DFT results

Cu₄TiTe₄ in I-42m, #121 by DSH -> computed band gap 1.82 eV
Pb₄SnS₅ in C2/m, #12 by PBE0-1/3+SOC (remark: doubtful: differences from other cells or methods may come from unequal k-meshes, smearings or other settings) -> computed band gap 1.05 eV [expt.: Pb0.8Sn0.2S (alloy, Pnma): band gap = 1.22 eV (295 K, diffuse reflectance)]
Zn₆TiO₈ in Fm-3m, #225, under uniaxial strain of -0.75% in the [111] direction by HISS -> computed band gap 4.35 eV
ScBiV₂O₈ in I-4m2, #119 by SG4 -> computed band gap 2.17 eV
Sc₂Mn₃Ir in R-3m, #166 by PBEsol+SOC -> computed band gap 0.00 eV
NbRhSn in F-43m, #216, uniaxial strain ∥ [111]: +1.5%, transverse dimensions constant by LDA -> computed band gap 0.64 eV
AuZn in P4/nmm, #129, cell parameters taken from AuAl by HSEsol -> computed band gap 0.00 eV [expt.: unstrained AuZn (CsCl type, Pm-3m): band gap = 0 eV (a metal, no gap)]
Ge2Bi2O5 in P-3m1 by HSE -> computed band gap 0.00 eV
CaH₄O₂BrCl in Cm, #8 by AM05 -> computed band gap 5.09 eV
InAlPAs in Pmm2, -1.5% uniaxial strain along [001] by evGW0@r2SCAN -> computed band gap 1.75 eV
zinc-blende BeSe in F-43m, #216, under biaxial strain of -2.4% in the (111) plane by LAK -> computed band gap 3.38 eV [expt.: unstrained BeSe (adamantine, F-43m): band gap = 4.3 eV (300 K)]
Ti₆Ga₂BC in C2/m, #12 by r²SCAN -> computed band gap 0.00 eV